DFT results

* B2 AuZn (space group Pm-3m, #221): AM05 V/N 15.2 A^3/atom; vs experiment: volume = 15.58 Å³/atom (diffraction)
* GeSiC2 (space group R3m, #160), (0001) plane strained biaxially by +2%: GFN1-xTB (tight binding) V/N 12.6 A^3/atom
* intermetallic YCu (space group Pm-3m, #221): PET-OMAD-S (machine-learned potential) V/N 20.1 A^3/atom
* zincblende ZnS (space group F-43m, #216): r²SCAN V/N 19.6 A^3/atom; vs experiment: volume = 19.84 Å³/atom (diffraction)
* tetragonal LaC2 (space group I4/mmm, #139), (001) plane strained biaxially by +2.4%: PBEsol V/N 17.2 A^3/atom; vs experiment: unstrained LaC2 (I4/mmm): volume = 16.95 Å³/atom (diffraction)
* WMoC (tungsten molybdenum carbide) (space group P3m1, #156): PBEsol V/N 12.3 A^3/atom
* In (space group I4/mmm), +1.2% uniaxial strain along [100]: r²SCAN V/N 26.3 A^3/atom; vs experiment: unstrained In (I4/mmm): volume = 25.49 Å³/atom (diffraction)
* InBN2 (space group P-4m2), +0.5% biaxial strain in the (001) plane: PBE V/N 10.4 A^3/atom
* L12 Pt3In (space group Pm-3m), -0.5% biaxial strain in the (001) plane: LDA V/N 15.5 A^3/atom; vs experiment: unstrained Pt3In (Pm-3m): volume = 15.86 Å³/atom (diffraction)
* intermetallic NiCuAl2 (space group P4/mmm, #123): PBE V/N 12.7 A^3/atom
* PbSnSeTe (space group R3m, #160): PBEsol V/N 29.7 A^3/atom
* Sr2H2BrCl (space group P4mm, #99): PET-OMAD-S (machine-learned potential) V/N 19.9 A^3/atom
* L10 PdPt (space group P4/mmm, #123): r²SCAN V/N 15.1 A^3/atom
* CsCl-type LaTl: PET-OMAD-S (machine-learned potential) V/N 29.8 A^3/atom; vs experiment: volume = 30.49 Å³/atom (diffraction)
* WRu2Al (space group Fm-3m): PET-MAD-S 1.6 (machine-learned potential) V/N 14.2 A^3/atom
* CdCl2 (cadmium chloride) (space group R-3m, #166), ε_[11-20] = +1.6%, uniaxial: PBE+D3(BJ) V/N 25.1 A^3/atom; vs experiment: unstrained CdCl2 (R-3m): volume = 24.94 Å³/atom (diffraction)